Computed values

When intermetallic CaIn6Sn (space group P4/mmm, No. 123) is calculated with r²SCAN (remark: metallic, and in good metals electrons carry most of the heat), the Pugh's ratio B/G is 4.60, the compressional wave velocity is 2.83 km s⁻¹, the shear wave velocity is 1.16 km s⁻¹, the average elastic wave velocity vm is 1.32 km s⁻¹, the Debye temperature (ΘD) is 131 K and the κ_min is 0.32 W/(m K).

We ran r2SCAN+rVV10 on AuS (gold monosulfide) (space group C2/m, No. 12) and found that its minimum Au–S interatomic distance is 2.30 Å.

We ran r²SCAN on intermetallic Ca4PdCu (space group C2/c, No. 15) and found that its Ca 3d contribution to N(EF) in states per eV per Ca atom is 0.44, its Pd 4d contribution to N(EF) in states per eV per Pd atom is 0.099 and its Cu 3d contribution to N(EF) in states per eV per Cu atom is 0.039.

When Y2RuSn2 (space group Ibam) is calculated with r²SCAN, the lightness (L*) is 73, the CIELAB a* is 2, the color parameter b* is 3 and the chroma C* is 3.

When hcp europium is calculated with r²SCAN, the lightness (L*) is 76, the CIELAB a* is 1, the color parameter b* is -1 and the chroma C* is 1.

When Ag8Zn2Al (space group C2/m) is calculated with r²SCAN, the mean ε2 over 800–2500 nm (interband only, no Drude term) is 25.

We ran r2SCAN+rVV10 on Sm2Te3 (samarium(III) telluride) (space group Pnma, No. 62) and found that its electron effective mass along [010] is 0.36 mₑ, its electron effective mass along c is 0.37 mₑ and its effective electron mass in the a direction is 0.42 mₑ.

We ran r²SCAN on the calcium yttrium scandium sulfide Ca3Y3ScS8 (space group R-3m, No. 166) and found that its lightness (L*) is 37, its CIELAB a* is -4, its color parameter b* is -11 and its chroma C* is 12.

We ran r2SCAN+rVV10 on C12H10N2O7S2Zn2 (space group P-1) and found that its average Bader volume per N atom is 13.4 Å^3, its average Bader volume per H atom is 5.0 Å^3, its average Bader volume per Zn atom is 10.5 Å^3, its average Bader volume per C atom is 9.8 Å^3, its average Bader volume per O atom is 15.7 Å^3 and its average Bader volume per S atom is 13.0 Å^3.

When intermetallic Ta6MoMn5 (space group Cmmm, No. 65) is calculated with r²SCAN, the electronic density of states at the Fermi level N(EF) is 0.45 per eV per atom.

When Sc5CS5 (space group C2/m) is calculated with r²SCAN, the electron occupation of the 3d subshell per scandium atom is 1.7, the electron occupation of the 2p subshell per carbon atom is 3.5, the mean energy of the filled carbon 2p states measured from the Fermi level is -2.39 eV, the electron occupation of the 3p subshell per sulfur atom is 4.8 and the mean energy of the filled sulfur 3p states measured from the Fermi level is -4.32 eV.

We ran r²SCAN on intermetallic ZrPdPt2 (space group P4/mmm, No. 123) (remark: metallic, and in good metals electrons carry most of the heat) and found that its Pugh's ratio B/G is 2.15, its compressional wave velocity is 4.89 km s⁻¹, its shear wave velocity is 2.62 km s⁻¹, its average elastic wave velocity vm is 2.93 km s⁻¹, its Debye temperature (ΘD) is 345 K and its κ_min is 0.88 W/(m K).

When intermetallic Pd4Cu3In2 (space group C2/m, No. 12) is calculated with r²SCAN, the average Bader volume per Pd atom is 16.9 Å^3, the average Bader volume per Cu atom is 12.3 Å^3 and the average Bader volume per In atom is 14.8 Å^3.

When ordered Ba0.5Sr0.5Fe2O4 (space group Imm2, No. 44) is calculated with r2SCAN+U shifted to the HSE06 gap, the optical absorption edge at 1 μm⁻¹ (direct transitions only) is 4.61 eV, the calculated absorption threshold measured from the band-gap energy is 0.07 eV, the optical absorption edge at 10 μm⁻¹ (direct transitions only) is 4.70 eV, the α at 589 nm (direct transitions only) is 0.00 per μm and the photovoltaic efficiency limit of a 0.5 μm film from direct optical transitions is 0.0 %.

When AuAsS4 (space group P-1, No. 2) is calculated with r2SCAN+rVV10, the band center ε_3p − E_VBM of occupied S states is -2.74 eV.

We ran r²SCAN on beta-copper(II) pyrovanadate (space group C2/c, No. 15) and found that its ∂Eg/∂p is -37.2 meV/GPa, its calculated derivative of the band gap with respect to ln V is 2.57 eV, its calculated slope of the minimum direct gap vs. ln(V/V0) is 2.73 eV, its logarithmic derivative of the magnetic moment with respect to volume is 0.00 and its bulk modulus (K) is 69.2 GPa. As measured, it has a bulk modulus of 53.9 GPa (single crystal, single-crystal X-ray diffraction in helium).

When intermetallic Mg16TaAl12 (space group I-43m, No. 217) is calculated with r²SCAN, the bandgap calculated with spin–orbit coupling (SOC) is 0.00 eV.

We ran r²SCAN on MoO3 (molybdenum(VI) oxide) (space group P-1, No. 2) and found that its average Bader volume per Mo atom is 9.0 Å^3 and its average Bader volume per O atom is 14.6 Å^3.

When the zinc scandium vanadium oxide ZnSc2VO6 (space group P1, No. 1) is calculated with r2SCAN+U, the electron effective mass along an axis tilted 5 degrees from [10−1] is 3.2 mₑ, the electron effective mass along an axis tilted 15 degrees from [1−11] is 4.0 mₑ and the electron effective mass along an axis tilted 18 degrees from [111] is 6.1 mₑ.

When Fe9Se8 (space group P4mm) is calculated with r²SCAN, the calculated band gap is 0.00 eV.

We ran r²SCAN on the hafnium cobalt germanide Hf6CoGe2 (space group P-62m, No. 189) and found that its electronic density of states at the Fermi level N(EF) is 0.87 per eV per atom.

When the rubidium lead protactinium sulfide RbPbPaS4 (space group Imma, No. 74) is calculated with r2SCAN+rVV10, the splitting of the top two valence bands is 0.57 eV.

When ordered Mg0.5Cd0.5TiO3 (space group R3, No. 146) is calculated with r²SCAN, the electron effective mass for density of states calculations is 12 mₑ, the CB effective density of states at room temperature is 1.1e+21 per cm³, the energy difference between the first and second conduction bands is 0.14 eV, the effective mass of a hole (m*h) is 2.0 mₑ, the hole density-of-states effective mass is 2.9 mₑ and the hole effective density of states (Nv) at room temperature is 1.2e+20 per cm³.

We ran r²SCAN on intermetallic Y2PdPt2 (space group P4/mbm, No. 127) and found that its heat of formation is -1.12 eV/atom.

We ran r²SCAN on NaLi2BO3 (space group P2_1/c, No. 14) and found that its average Bader charge of Na is 0.87 e, its average Bader charge of Li is 0.89 e, its average Bader charge of B is 2.39 e and its average Bader charge of O is -1.68 e.

We ran r2SCAN+rVV10 on C4H16As2N2O8 (space group P21/c) and found that its convex hull distance ΔE_hull is 134 meV per atom, its cohesive energy is 4.03 eV/atom and its mass per unit volume is 2.29 g/cc.

When the calcium bismuth hafnium oxide CaBi2HfO6 (space group R3, No. 146) is calculated with r²SCAN, the volume is 15.0 A^3/atom.

When Nd2S3 (neodymium sesquisulfide) (space group Pnma, No. 62) is calculated with r²SCAN, the electron occupation of the 5d subshell per neodymium atom is 1.8, the electron occupation of the 3p subshell per sulfur atom is 4.7 and the band center ε_3p − E_VBM of occupied S states is -1.99 eV.

When K2BaCeS4 (space group Imma) is calculated with r2SCAN+rVV10 shifted to the HSE06 gap, the calculated absorption threshold measured from the band-gap energy is 0.20 eV, the optical absorption edge at 10 μm⁻¹ (direct transitions only) is 2.56 eV, the α at 589 nm (direct transitions only) is 0.066 per μm and the photovoltaic efficiency limit of a 0.5 μm film from direct optical transitions is 17.1 %.

When intermetallic TaPt6Zn (space group P4/mmm, No. 123) is calculated with r²SCAN, the electron occupation of the 5d subshell per tantalum atom is 3.8, the mean energy of the filled tantalum 5d states measured from the Fermi level is -4.13 eV, the electron occupation of the 5d subshell per platinum atom is 9.0, the mean energy of the filled platinum 5d states measured from the Fermi level is -3.70 eV, the electron occupation of the 3d subshell per zinc atom is 10 and the mean energy of the filled zinc 3d states measured from the Fermi level is -7.22 eV.

We ran r2SCAN+rVV10 on the gold bismuth antimonide AuBi2Sb2 (space group C2/m, No. 12) and found that its volume-normalized absorption cross section of a small nanosphere in water (400–700 nm) is 5.1 μm²/μm³ and its volume-normalized absorption cross section of a small nanosphere in water (700–1350 nm) is 0.92 μm²/μm³.

When YSbF8 (space group P2_1/m, No. 11) is calculated with r2SCAN shifted to the HSE06 gap, the optical absorption edge at 1 μm⁻¹ (direct transitions only) is 6.60 eV, the calculated absorption threshold measured from the band-gap energy is 0.43 eV, the optical absorption edge at 10 μm⁻¹ (direct transitions only) is 7.42 eV, the α at 589 nm (direct transitions only) is 0.00 per μm and the photovoltaic efficiency limit of a 0.5 μm film from direct optical transitions is 0.0 %.